- GaVO4 (Pnc2, #30): DFT-PBEsol lattice constant a 4.773 Å, lattice constant b 4.403 Å, lattice constant c 5.567 Å, density 5.242 g/cm³, mean distance to the nearest neighbour 1.797 Å
- Ni5Si (Pmmn, #59), no spin: DFT-PBEsol lattice constant a 3.487 Å, lattice constant b 7.293 Å, lattice constant c 4.884 Å, density 8.597 g/cm³, mean distance to the nearest neighbour 2.420 Å
- ordered Sn0.75Si0.75Ge0.5C (Cm, #8), +1.6% biaxial strain in the (001) plane: DFT-r2SCAN lattice constant a 6.288 Å, lattice constant b 10.87 Å, lattice constant c 6.286 Å, density 5.177 g/cm³, mean distance to the nearest neighbour 2.071 Å, shortest distance from C to its first shell of neighbours 1.842 Å
- Ca5Pb4Al (P4/mmm, #123), at 0.5 GPa: DFT-r2SCAN (remark: doubtful: the k-mesh, or the interpolation on it, may be too coarse) lattice constant a 3.716 Å, lattice constant c 20.67 Å
- Sc4TeS2 (Cmcm, #63), +1% biaxial strain in the (010) plane: DFT-r2SCAN lattice constant a 3.789 Å, lattice constant b 12.09 Å, lattice constant c 12.61 Å, density 4.271 g/cm³, mean distance to the nearest neighbour 2.574 Å, shortest distance from Sc to its first shell of neighbours 2.495 Å
- Ba4ZrTaRu2O12 (R-3m, #166), -0.5% biaxial strain in the (0001) plane: DFT-r2SCAN lattice constant a 5.851 Å, lattice constant c 28.78 Å, density 7.097 g/cm³, mean distance to the nearest neighbour 2.171 Å, shortest distance from Ta to its first shell of neighbours 2.010 Å, longest distance from Ta to its first shell of neighbours 2.010 Å
- CoCu3Sn4 (P-3m1, #164): DFT-r2SCAN lattice constant a 4.033 Å, lattice constant c 10.25 Å, density 8.334 g/cm³, mean distance to the nearest neighbour 2.585 Å
- RuO4 (C2/c, #15), -1% biaxial strain in the (001) plane: r2SCAN+D3(BJ) lattice constant a 9.052 Å, lattice constant b 4.264 Å, lattice constant c 8.297 Å, density 3.824 g/cm³, mean distance to the nearest neighbour 1.688 Å, shortest distance from O to its first shell of neighbours 1.688 Å; vs experiment: unstrained RuO4 (monoclinic, C2/c): density 3.29 g/cm³ (298 K)
- Sr2RuS4 (I4/mmm, #139): DFT-r2SCAN lattice constant a 4.542 Å, lattice constant c 15.47 Å, density 4.209 g/cm³, mean distance to the nearest neighbour 2.538 Å, shortest distance from Ru to its first shell of neighbours 2.271 Å, longest distance from Ru to its first shell of neighbours 2.536 Å
- Ru4FeAl3 (P4/mmm, #123), -0.75% uniaxial strain along [001]: DFT-PBEsol lattice constant a 4.187 Å, lattice constant c 5.895 Å, density 8.695 g/cm³, mean distance to the nearest neighbour 2.553 Å, shortest distance from Ru to its first shell of neighbours 2.545 Å, longest distance from Ru to its first shell of neighbours 3.000 Å
- C16H4Cl4N4 (P-1), at 4 GPa: HSE06+D3 lattice constant a 5.495 Å, lattice constant b 6.100 Å, lattice constant c 9.472 Å, density 2.168 g/cm³, mean distance to the nearest neighbour 1.310 Å, shortest distance from H to its first shell of neighbours 1.078 Å
- TiPt8 (I4/mmm, #139), -1% uniaxial strain along [110]: DFT-r2SCAN lattice constant a 8.331 Å, lattice constant c 3.933 Å, density 19.57 g/cm³, mean distance to the nearest neighbour 2.721 Å, shortest distance from Pt to its first shell of neighbours 2.701 Å, longest distance from Pt to its first shell of neighbours 2.865 Å; vs experiment: unstrained TiPt8 (I4/mmm): a = 8.312, c = 3.897 Å (diffraction)
- Ca3Zn (Cmcm): DFT-r2SCAN lattice constant a 4.050 Å, lattice constant b 13.45 Å, lattice constant c 10.11 Å, density 2.239 g/cm³, mean distance to the nearest neighbour 3.120 Å; vs experiment: density 2.2 g/cm³ (Re3B type, X-ray density, X-ray diffraction)
- B20 CrGe, spins parallel: DFT-PBEsol lattice constant a 4.699 Å, density 7.978 g/cm³, mean distance to the nearest neighbour 2.377 Å; vs experiment: CrGe (FeSi type (B20), P213): a = 4.789 Å
- Ta3W2 (I4/mmm, #139): DFT-r2SCAN lattice constant a 3.239 Å, lattice constant c 16.23 Å, density 17.76 g/cm³, mean distance to the nearest neighbour 2.779 Å
- W3MoO12 (Pmm2): DFT-r2SCAN lattice constant a 5.311 Å, lattice constant b 10.62 Å, lattice constant c 3.979 Å, density 6.208 g/cm³, mean distance to the nearest neighbour 1.820 Å, shortest distance from Mo to its first shell of neighbours 1.708 Å
- C2HCl5 (Pnma), at 1.5 GPa: HSE06+D3 lattice constant a 10.29 Å, lattice constant b 10.26 Å, lattice constant c 5.955 Å, density 2.136 g/cm³, mean distance to the nearest neighbour 1.559 Å, shortest distance from C to its first shell of neighbours 1.089 Å
- Hf4C2AsS (P-6m2), -1% uniaxial strain along [0001]: DFT-r2SCAN lattice constant a 3.411 Å, lattice constant c 12.06 Å, density 11.54 g/cm³, mean distance to the nearest neighbour 2.396 Å, shortest distance from C to its first shell of neighbours 2.293 Å, longest distance from C to its first shell of neighbours 2.319 Å
- MoW2S4Se2 (P-3m1, #164): r2SCAN+rVV10 lattice constant a 3.253 Å, lattice constant c 18.57 Å, density 7.315 g/cm³, mean distance to the nearest neighbour 2.447 Å
- NiCu6Al7 (P2/m, #10): DFT-r2SCAN lattice constant a 6.631 Å, lattice constant b 2.873 Å, lattice constant c 9.455 Å, density 5.869 g/cm³, mean distance to the nearest neighbour 2.524 Å, β of the conventional cell 98.99 °
- UFeS3 (Cmcm, #63), +2.4% uniaxial strain along [001]: DFT-PBEsol lattice constant a 3.614 Å, lattice constant b 10.17 Å, lattice constant c 8.636 Å, density 8.160 g/cm³, mean distance to the nearest neighbour 2.376 Å, shortest distance from Fe to its first shell of neighbours 2.284 Å
- ordered CuCo2Sn0.75Si0.25 (R-3m, #166), at 2 GPa: DFT-PBEsol lattice constant a 4.062 Å, lattice constant c 39.97 Å, density 9.679 g/cm³, mean distance to the nearest neighbour 2.416 Å, shortest distance from Sn to its first shell of neighbours 2.499 Å, longest distance from Sn to its first shell of neighbours 2.887 Å
- Y6WS12 (R-3, #148), -2.4% biaxial strain in the (0001) plane: DFT-HSE06 lattice constant a 11.37 Å, lattice constant c 11.54 Å, density 4.254 g/cm³, mean distance to the nearest neighbour 2.524 Å, shortest distance from Y to its first shell of neighbours 2.612 Å, longest distance from Y to its first shell of neighbours 3.016 Å
- HfTi3MoSe10 (P3m1): rev-vdW-DF2 lattice constant a 3.530 Å, lattice constant c 30.19 Å, density 6.157 g/cm³, mean distance to the nearest neighbour 2.578 Å
- Hf2PtS6 (C2/m, #12), at 6 GPa: r2SCAN+D3(BJ) lattice constant a 14.44 Å, lattice constant b 3.545 Å, lattice constant c 6.913 Å, density 7.176 g/cm³, mean distance to the nearest neighbour 2.444 Å, mean distance from the Hf site to its 6 nearest neighbours 2.506 Å
- PbCd4S5 (R3m, #160): DFT-r2SCAN lattice constant a 4.186 Å, lattice constant c 53.72 Å, density 4.993 g/cm³, mean distance to the nearest neighbour 2.573 Å
- SrSbS4 (P-1, #2), -1.5% biaxial strain in the (001) plane: DFT-r2SCAN lattice constant a 5.482 Å, lattice constant b 6.882 Å, lattice constant c 8.520 Å, density 3.675 g/cm³, mean distance to the nearest neighbour 2.422 Å, shortest distance from S to its first shell of neighbours 2.076 Å
- CoNiCu (P3m1, #156): DFT-PBEsol lattice constant a 2.462 Å, lattice constant c 6.100 Å, density 9.393 g/cm³, mean distance to the nearest neighbour 2.434 Å, shortest distance from Co to its first shell of neighbours 2.419 Å, longest distance from Co to its first shell of neighbours 2.516 Å
- Ni2Se3S (C2/m), C2/m order with 42% unlike pairs: r2SCAN+D3(BJ) lattice constant a 11.48 Å, lattice constant b 3.495 Å, lattice constant c 11.48 Å, density 6.220 g/cm³, mean distance to the nearest neighbour 2.318 Å, β of the conventional cell 116.4 °
- InAu2Sb (P4/mmm): DFT-r2SCAN lattice constant a 4.010 Å, lattice constant c 5.722 Å, density 11.38 g/cm³, mean distance to the nearest neighbour 2.836 Å
- Bi2WO6 (Aea2), -1% biaxial strain in the (100) plane: DFT-HSE06 lattice constant a 5.514 Å, lattice constant b 16.52 Å, lattice constant c 5.488 Å, density 9.269 g/cm³, mean distance to the nearest neighbour 1.966 Å, shortest distance from O to its first shell of neighbours 1.783 Å; vs experiment: Bi2WO6 (Aea2): a = 5.461 Å (nanostructure, powder XRD, on the paper's own axes); unstrained Bi2WO6 (Pca21): density 9.5 g/cm³
- PdNi2Ge4 (R-3m): DFT-r2SCAN lattice constant a 3.808 Å, lattice constant c 25.39 Å, density 8.038 g/cm³, mean distance to the nearest neighbour 2.428 Å